Computed values

- C7H11NO5 (space group P-1): rVV10 volume 8.7 Å³ per atom [experiment: volume = 9.05 Å³/atom (295 K, diffraction)]
- Na3SbTe4 (space group No. 217): GGA-PBEsol bulk modulus 19 GPa
- HfCuIn (space group No. 189), (0001) in-plane biaxial strain of +1.5%: WC density of states within about 0.2 eV of the Fermi level 0.405 states/eV per atom
- hexagonal close-packed Ar, at 2 GPa: HISS calculated band gap 11.53 eV [experiment: Ar (solid, Fm-3m) at ambient pressure: band gap = 13.85 eV (exciton series limit, solidified gas, electron energy loss)]
- AuZn5 (space group No. 189): HSE calculated band gap 0.00 eV
- defect chalcopyrite CdAl2Se4 (space group I-4), +1.6% biaxial strain in the (001) plane, other dimensions held: GGA-PBEsol energy relative to the unstrained cell 2.772 meV/atom, mean in-plane stress, positive in tension 1.158 GPa
- Na2O (space group No. 164): r²SCAN energy relative to the R-3m structure 71.98 meV/atom
- LiLuRhSb (space group No. 216), using the LiScRhSb cell parameters: r²SCAN mean distance to the nearest neighbour 2.774 Å, mean distance from the Lu site to its 8 nearest neighbours 2.774 Å
- Ca3HfTiO7 (space group No. 107), at 16 GPa: r²SCAN change in volume -8.190 %
- BaAs3 (space group No. 12), uniaxially strained by +1% along [001]: r²SCAN longest distance from Ba to its first shell of neighbours 3.792 Å, mean transverse strain -0.227 %
- CrBi4Te7 (space group No. 12), (010) in-plane biaxial strain of +1.6%: GGA-PBEsol lattice constant a 14.25 Å, lattice constant b 4.260 Å, lattice constant c 13.27 Å, density 7.587 g/cm³, mean distance to the nearest neighbour 2.938 Å, shortest distance from Te to its first shell of neighbours 2.716 Å
- HfV3O6 (space group R-3), -1.6% biaxial strain in the (0001) plane: GGA-PBEsol calculated smallest direct gap 1.188 eV